UAsS (#139) by DFT-LDA => mean atomic volume 19 A^3/atom [expt.: UAsS (P4/nmm): volume 20.18 Å³/atom (diffraction)]
Rb2ScAgF6 (R-3), neutral Rb vacancy, 40-atom cell by r2SCAN meta-GGA => computed largest gap near E_F 4.253 eV, computed HOMO-LUMO energy gap ΔE_HL 0.000 eV
V6AlSn (#200), neutral Sn vacancy defect (Va_Sn), 32-atom cell by r2SCAN+SOC (remark: doubtful: the average over energy may be far from the value at the Fermi level itself, and can even change the other way) => mean density of states in a window of roughly ±0.4 eV centred on E_F 1.432 states/eV per atom
TiAuAl, (11-20) thin film, about 11 Å thick, with In for the outermost Al by r2SCAN meta-GGA => work function 4.5 eV